Within DFT (r2SCAN), the (101) surface of SrGaAlS<sub>4</sub> (strontium gallium aluminum sulfide) in P4/nbm (9.2-Å-thick slab) is found to have an IP of 6.26 eV.

A nanosheet of CaSn<sub>2</sub>S<sub>5</sub> (calcium tin sulfide) in Pmmn (1L) was studied in rVV10, where its IP equals 6.36 eV.

The (11-20) surface of GdCuO<sub>2</sub> (gadolinium copper oxide) in R-3m (5.4-Å-thick slab) was studied in DFT-PBEsol, where its IP equals 3.32 eV.

A nanosheet of Mg<sub>2</sub>SeI<sub>2</sub> in R-3m (1L) was studied in optB88-vdW, where its IP equals 6.23 eV.

The (110) surface of Cu<sub>2</sub>CdSiS<sub>2</sub>Se<sub>2</sub> in Fmm2 (8.3-Å-thick slab) was studied in DFT (r2SCAN), where its IP equals 5.61 eV.

The (11-20) surface of CsZnInCl<sub>6</sub> (cesium zinc indium chloride) in P312 (9.7-Å-thick slab) was studied in DFT-PBEsol, where its IP equals 7.38 eV.

The (11-20) surface of In<sub>3</sub>Ga<sub>2</sub>PSb<sub>4</sub> in R3m (4.4-Å-thick slab) was studied in DFT (r2SCAN), where its IP equals 5.20 eV.

A nanosheet of HfSn<sub>2</sub>Se<sub>6</sub> (hafnium tin selenide) in R-3 (1L) was studied in HSE06+D3, where its IP equals 6.72 eV.

The (100) surface of AgBiF<sub>4</sub> (silver bismuth fluoride) in I4<sub>1</sub>md (11.5-Å-thick slab) was studied in hybrid DFT (HSE06), where its IP equals 6.96 eV.

Within DFT (LDA), a nanosheet of NiO<sub>2</sub> (nickel oxide) in P6<sub>3</sub>mc (3 monolayers) is found to have an IP of 8.18 eV.

Within hybrid DFT (HSE06), the (100) surface of In<sub>4</sub>AlPAs<sub>4</sub> in I-4m2 (4.2-Å-thick slab) is found to have an IP of 5.61 eV.

Experimentally, TiO2 (P42/mnm) has an ionisation energy of 7.57 eV (single crystal, (001) face, UPS work function plus XPS valence-band edge). Within DFT (r2SCAN), the (001) surface of TiO<sub>2</sub> (titanium oxide) in Pnma (4.5-Å-thick slab) is found to have an IP of 6.66 eV.

Within BLYP, the (100) surface of RbHS in Cmcm (7.3 Å film) is found to have an IP of 4.01 eV.

Within hybrid DFT (HSE06), the (010) surface of SrSnS<sub>2</sub> (strontium tin sulfide) in Cm (11.7-Å-thick slab) is found to have an IP of 4.15 eV.

A nanosheet of Zr<sub>2</sub>SSe<sub>3</sub> was studied in SOGGA, where its IP equals 5.70 eV.

Within hybrid DFT (HSE06), the (001) surface of NiV<sub>2</sub>O<sub>6</sub> (nickel vanadium oxide) in C2/c (10.6-Å-thick slab) is found to have an IP of 9.21 eV.

The (110) surface of Al<sub>2</sub>Se<sub>3</sub> (aluminum selenide) in Imm2 (14.5-Å-thick slab) was studied in DFT (r2SCAN), where its IP equals 6.43 eV.

The (100) surface of FrAuI<sub>2</sub>Cl in I4/mmm (8.1-Å-thick slab) was studied in DFT (r2SCAN), where its IP equals 6.09 eV.

Within DFT (LDA), the (001) surface of intermetallic Sr<sub>2</sub>Pb in Pnma (5.0-Å-thick slab) is found to have an IP of 0.96 eV.

A nanosheet of YInSe<sub>3</sub> (yttrium indium selenide) in P3m1 (1L) was studied in DFT (LDA) (remark: doubtful), where its IP equals 6.83 eV.

Within DFT (LDA), a nanosheet of InGeTe<sub>3</sub> in P-31m (2 monolayers) is found to have an IP of 5.40 eV.

Within DFT (r2SCAN), the (11-20) surface of Zr<sub>2</sub>N<sub>2</sub>Te in P6<sub>3</sub>/mmc (7.3-Å-thick slab) is found to have an IP of 5.45 eV.

Within HISS+SOC, the (010) surface of Ga<sub>2</sub>AlAs<sub>3</sub> (gallium aluminum arsenide) in Cc (10.4-Å-thick slab) is found to have an IP of 5.70 eV.

The (010) surface of BaLaCuS<sub>3</sub> (barium lanthanum copper sulfide) in P2<sub>1</sub>/m (4.1-Å-thick slab) was studied in AM05, where its IP equals 3.97 eV.

Within WC, the (100) surface of MgTl2SiTe4 in I-42m (16.7 Å film) is found to have an IP of 5.46 eV.

The (100) surface of MgGaAs (magnesium gallium arsenide) in C2 (7.4-Å-thick slab) was studied in HSE12s, where its IP equals 4.68 eV.

The (110) surface of TiTa<sub>2</sub>Se<sub>4</sub> (titanium tantalum selenide) in C2/m (13.1-Å-thick slab) was studied in HISS, where its IP equals 4.68 eV.

Within r2SCAN+rVV10, the (11-20) surface of KZnP (potassium zinc phosphide) in P6<sub>3</sub>/mmc (8.1-Å-thick slab) is found to have an IP of 3.95 eV.

Within DFT (r2SCAN), the (100) surface of YSc4N5 in I4/m (7.2 Å film) is found to have an IP of 3.62 eV.

Within DFT (r2SCAN), a nanosheet of LiO<sub>2</sub>Cl is found to have an IP of 5.46 eV.

The (11-20) surface of Cs<sub>3</sub>RbNa<sub>2</sub>As<sub>2</sub> (cesium rubidium sodium arsenide) in P3m1 (10.8-Å-thick slab) was studied in hybrid DFT (HSE06), where its IP equals 2.55 eV.

Within hybrid DFT (HSE06), the (110) surface of Ga<sub>2</sub>Si<sub>2</sub>O<sub>7</sub> in C2/m (14.5-Å-thick slab) is found to have an IP of 9.08 eV.